First-principles data

crystal	space group	case	theory	volume [A^3/atom]	experiment
NaSrHg2	Amm2	-	DFT-r2SCAN	30.8	-
Pt$_3$Li$_2$B	P4$_3$32, no. 212	-	DFT-r2SCAN	13.0	volume = 12.84 Å³/atom (diffraction)
Sc2RuIr	Fm-3m	-	DFT-r2SCAN	16.4	-
beta-Mn-type Al$_2$Mo$_3$C	-	-	DFT-r2SCAN	13.4	-
HgLi$_2$Br$_4$	P$\bar{4}$2m, no. 111	-	DFT-PBEsol	28.3	-
HfCu$_2$Ba$_2$Se$_5$	C2/m, no. 12	-	r2SCAN+rVV10	24.6	-
Y$_2$GeN$_2$	P4/nmm, no. 129	-	r2SCAN+rVV10	14.9	-
TiLa$_2$O$_4$S	Imm2, no. 44	-	DFT-r2SCAN	18.1	-
NaRbSiO$_3$	Pna2$_1$, no. 33	-	DFT-r2SCAN	14.4	-
LiSn	P2/m	-	DFT-r2SCAN	20.6	volume = 20.53 Å³/atom (diffraction)
Pd2PtTl3	Cccm	-	DFT-r2SCAN	21.7	-
HfScI$_6$	P$\bar{3}$1m, no. 162	-	r2SCAN+rVV10	38.4	-
LiInTe2	I222	-	r2SCAN+rVV10	31.4	-
Ta$_3$HfC$_4$	Pm$\bar{3}$m, no. 221	-	DFT-r2SCAN	11.4	-
MgOsB	P6222	no spin	DFT-r2SCAN	14.0	-
Li2Sn2Te3	R-3m	-	DFT-r2SCAN	28.7	-